First-principles data

We ran DFT (PBEsol) on Cs2Tl2I3Cl3 in R3m (-1% biaxial strain in the (0001) plane) and found that its a is 8.213 angstrom, its lattice parameter c is 20.34 angstrom, its volumetric mass density is 4.870 g/cm3, its mean nearest-neighbour distance is 2.986 angstrom, its minimum first-shell distance around I is 2.922 angstrom and its longest I–neighbour distance in the first coordination sphere is 3.298 angstrom.
When ZrHfN2 in Pmmn (-2.25% uniaxial strain along [010]) is calculated with PET-OMat-S (machine-learned potential), the atomic volume is 12 Å^3/atom.
We ran DFT-LDA on Hf2Pb3C3Sn2 in R3m, rhombohedral (6 GPa) and found that its calculated bandgap energy is 0.0 eV.
When W4S5Se3 in Pm, monoclinic (Pm-type order, 46% pairs of dissimilar atoms) is calculated with PBE+D3(BJ), the atomic volume is 18 Å^3/atom.
We ran DFT-LDA on Ge2HfTiO6 in Fm-3m, cubic (with the lattice vectors of Sn2HfTiO6) and found that its me* is 0.28 mₑ.
When the indium gallium aluminum nitride In4Ga3AlN8 in P3m1, trigonal (-1.5% (11-20) biaxial strain) is calculated with MACE-MPA-0 (machine-learned potential), the atomic volume is 14 Å^3/atom.
When the copper cadmium oxide Cu5CdO6 in Cm, monoclinic is calculated with DFT (PBEsol), the volumetric mass density is 6.242 g/cm3, the mean nearest-neighbour distance is 1.930 angstrom, the a is 10.44 angstrom, the b is 3.824 angstrom, the lattice parameter c is 7.014 angstrom and the conventional unit cell angle β is 90.10 °.
When V6SiAs in Pm-3, cubic is calculated with DFT (PBE) (remark: without LO-TO splitting), the highest phonon wavenumber at q = 0 (without LO–TO splitting) is 335 cm⁻¹.
We ran DFT (PBEsol) on GaSn2 in P2 (remark: doubtful) and found that its density of electronic states g(E) within roughly 0.4 eV on either side of the Fermi level is 0.456 states/eV per atom.
We ran r2SCAN meta-GGA on a sheet of NbWS4 (+2.4% biaxial strain in its plane) and found that its work function is 6.1 eV.
We ran DFT (PBE) on Zr3TiNb2N6 in Pm (+1% uniaxial strain along [100]) and found that its density of electronic states g(E) within roughly 0.4 eV on either side of the Fermi level is 0.387 states/eV per atom, its energy relative to the unstrained structure is 1.118 meV/atom and its uniaxial stress (tension positive) is 3.371 GPa.
When a two-dimensional structure of BiSbSeTe2 (+1% equibiaxial in-plane strain) is calculated with DFT (PBE), the mean nearest-neighbour distance is 3.043 angstrom, the thickness between the outermost atoms is 7.118 angstrom, the minimum first-shell distance around Se is 3.058 angstrom and the longest Se–neighbour distance in the first coordination sphere is 3.121 angstrom.
We ran r2SCAN meta-GGA on the iron zinc oxide FeZnO2 in C2/m, monoclinic (remark: not the ground state) and found that its net spin moment is 0.0 μB/atom.
When the vanadium tantalum selenide VTaSe4 in P-6m2, hexagonal (+1.6% (0001) biaxial strain) is calculated with LDA (VWN), the net spin moment is 0.1 μB/atom.
When GeSi7 in Cm, monoclinic (0.5 GPa) is calculated with DFT (PBEsol), the lowest optical phonon frequency at Γ (imaginary shown as negative) is 89.06 cm⁻¹.
When the lithium iron cobalt oxide Li2FeCoO4 in C2/m, monoclinic is calculated with DFT (PBEsol) (remark: doubtful), the net spin moment is 0.6 μB/atom.
We ran SCAN on intermetallic NiFe in Pm-3m, cubic (7.5 GPa) and found that its net spin moment is 1.9 μB/atom. Experimentally, Fe0.5Ni0.5 (alloy, Fm-3m) at ambient pressure has a saturation moment per atom of 1.69 μB (experimental value quoted from Swartzendruber et al.).
We ran DFT (PBEsol) on the lithium calcium phosphide LiCaP in P-62m, hexagonal and found that its enthalpy of formation is -1.1 eV/atom.
When the barium strontium titanium oxide Ba2SrTi3O9 in Amm2, orthorhombic (-1.2% (001) biaxial strain) is calculated with rigid-ion Morse (force field) (remark: doubtful), the atomic volume is 12 Å^3/atom.
When L12 AuAg3 is calculated with PW91, the lowest optical phonon frequency at Γ (imaginary shown as negative) is 102.4 cm⁻¹.
We ran DFT (PBEsol) on V4CN3 in Pm-3m and found that its atomic volume is 9 Å^3/atom.
When the hafnium titanium nitride HfTiN2 in Pmmn, orthorhombic (-3% biaxial (001) strain at constant perpendicular cell length) is calculated with PET-MAD-S 1.6 (machine-learned potential), the energy relative to the unstrained structure is 37.26 meV/atom and the average in-plane stress (tensile positive) is -20.17 GPa.
We ran DFT (PBEsol) on TlSbI4 in Cmmm, orthorhombic and found that its a is 10.90 angstrom, its b is 11.06 angstrom, its lattice parameter c is 4.421 angstrom, its volumetric mass density is 5.194 g/cm3 and its mean nearest-neighbour distance is 3.056 angstrom.
We ran DFT (PBEsol) on FeB in Cmcm and found that its net spin moment is 0.6 μB/atom. As measured, FeB (Pnma) has a saturation moment per atom of 0.56 μB (extrapolated to 0 K).
We ran PET-MAD-S 1.6 (machine-learned potential) on the scandium gallium aluminum nitride ScGaAl2N4 in P3m1, trigonal (-1.5% (0001) biaxial strain) and found that its atomic volume is 11 Å^3/atom.
When CdGe2SnTe5 in P3m1, trigonal is calculated with rev-vdW-DF2, the density of electronic states g(E) within roughly 0.2 eV on either side of the Fermi level is 0.600 states/eV per atom.
We ran DFT (PBEsol) on ThCu2 in P6/mmm and found that its Debye temperature (elastic) is 236.5 K.
We ran RPBE on Ag2GaAlO4 in C2/m (remark: doubtful: the gap is so narrow that the bands may be inverted) and found that its harmonic mean of the directional hole effective masses is 1.176 mₑ.
We ran DFT-LDA on a two-dimensional structure of Sb2Te3 (+1% in-plane uniaxial strain perpendicular to the shortest lattice vector) and found that its ionization energy is 5.0 eV.
We ran DFT (PBE) on Sr2ZrGeO6 in Fm-3m and found that its atomic volume is 13 Å^3/atom.
When intermetallic Pt3Co2Ni in Cmmm, orthorhombic is calculated with DFT (PBEsol), the enthalpy of formation is -0.1 eV/atom.
When Cd4SnS3Te2 in I4mm, tetragonal is calculated with PET-OMat-S (machine-learned potential), the atomic volume is 25 Å^3/atom.